Ga5P3As2 (Cm), (010) surface, 5.9 Å film
functional: HSE06 hybrid DFT
theoretical band gap: 0.97 eV
observed: bulk GaAs0.4P0.6 (alloy, F-43m): band gap = 2.1 eV (300 K)

ordered Cs1.5Rb0.5Cd2OSe2 (P1)
functional: HSE06 hybrid DFT
ΔE_mix vs. C2/m Cs2Cd2OSe2 and C2/m Rb2Cd2OSe2: 1.445 meV/atom

CuGePS (R3m), (11-20) surface, 3.7 Å film
functional: r2SCAN meta-GGA
mean distance to the closest neighbouring atom: 2.208 Å
slab thickness between the outermost nuclei: 2.386 Å
minimum interatomic distance: 2.189 Å

BaCoS2O8 (C2/m)
functional: TM
remark: doubtful: it includes the strain energy of another functional's geometry
formation energy per atom: -1.81 eV atom⁻¹

Ba3Ge4Pd2, (110) slab, thickness t ≈ 8 Å (ordered-cell indices), Pt substitution at the outermost Pd sites
functional: DFT (PBEsol)
mean distance to the closest neighbouring atom: 2.674 Å
vertical distance between the top and bottom atoms: 6.674 Å
distance from a substituent to the closest unsubstituted atom of the slab: 2.416 Å

FeV2(10-10) surface (P-3m1), 14.0 Å slab
functional: HISS
remark: doubtful: it includes the strain energy of another functional's geometry
surface energy σ: 3.73 J/m²

AsCu3S4 (P-43m), substitutional Co impurity at the Cu site (CoCu), on 1 of 12 sublattice sites
functional: HSE06 hybrid DFT
highest spin moment of any atom: 2.264 μB

Cu2HfIn (Fm-3m)
functional: DFT-LDA
remark: doubtful: it includes the strain energy of another functional's geometry
formation energy per atom: -0.21 eV atom⁻¹